Calculated properties

According to MACE-MPA-0 (machine-learned potential), AuRb (Pm-3m) has a cell volume per atom of 36.5 A^3/atom. In the lab, AuRb (Pm-3m) shows a volume of 34.64 Å³/atom (diffraction).
According to GGA-PBEsol, N<sub>2</sub>O<sub>3</sub>Zr<sub>3</sub> (Cmc2<sub>1</sub>) (biaxial ε<sub>∥</sub> = +2.25%, (001) plane) has a cell volume per atom of 14.6 A^3/atom.
At the GGA-PBEsol level, Pt5CoSi2Ge (Pm) (+2% biaxial strain in the (001) plane) shows a cell volume per atom of 14.3 A^3/atom.
According to MACE-MPA-0 (machine-learned potential), GaIn<sub>3</sub>Sb<sub>4</sub> (Cm) (biaxial ε<sub>∥</sub> = -0.5%, (001) plane) has a cell volume per atom of 34.3 A^3/atom.
According to GGA-PBE, wurtzite BN has a cell volume per atom of 6.0 A^3/atom. When BN (F-43m) is measured, the volume is 5.91 Å³/atom (diffraction).
At the PET-MAD-S 1.6 (machine-learned potential) level, HfTi2C3 (C2/m) (-2% uniaxial strain along [100]) shows a cell volume per atom of 10.9 A^3/atom.
According to PBE+D3(BJ), Bi<sub>2</sub>Te<sub>3</sub> (R-3m) (biaxial ε<sub>∥</sub> = -0.8%, (0001) plane) has a cell volume per atom of 33.4 A^3/atom. In the lab, unstrained Bi2Te3 (R-3m) shows a volume of 33.95 Å³/atom (diffraction).
According to r2SCAN+rVV10+SOC, Ga<sub>3</sub>InTe<sub>4</sub> (P3m1) has a cell volume per atom of 31.6 A^3/atom.
At the GGA-PBE level, B2 AlFe (biaxial ε<sub>∥</sub> = +2.4%, (001) plane) shows a cell volume per atom of 12.1 A^3/atom. Experiment gives unstrained AlFe (Pm-3m) a volume of 12.32 Å³/atom (diffraction).
At the GGA-PBE level, B1 AlN shows a cell volume per atom of 8.4 A^3/atom. As measured, AlN (P63mc) has a volume of 10.43 Å³/atom (diffraction).
According to GGA-PBEsol, TiTaMo (Imma) has a cell volume per atom of 16.5 A^3/atom.
At the r2SCAN meta-GGA level, cubic perovskite F<sub>3</sub>KNi (Pm-3m) (biaxial ε<sub>∥</sub> = +1.5%, (001) plane) (remark: not the ground state) shows a cell volume per atom of 13.2 A^3/atom.